Computed values

compound, space group, system, experimental value, theory, calculated smallest direct gap [eV]
HfTiO4, P-4m2, on the lattice of HfZrO4, -, GW (G0W0@PBE), 3.594
Zn2In3AlO8, R-3m, -, -, mBJ, 3.694
monoclinic Cd5ZnSSe5, Cm, -, -, HSE06@PBE, 1.459
monoclinic Ga8P3As3Sb2, Pm, -, -, r²SCAN, 0.480
monoclinic HgZn5Te6, Pm, -, -, r²SCAN, 1.193
CsNiCl3-type CsCdBr3, -, -1% axial strain in the [11-20] direction, unstrained CsCdBr3 (P63/mmc): optical gap 4.1 eV (experimental value quoted from earlier work), PW91, 2.885
Mg2SnBr6, -, "two-dimensional (2D) nanosheet, both in-plane lattice constants changed by +1.6%", -, HSE03, 3.787
wurtzite MgTe, P63mc, at 3 GPa, "MgTe (β, wurtzite, P63mc) at ambient pressure: band gap 3.49 eV (direct)", r2SCAN0, 4.590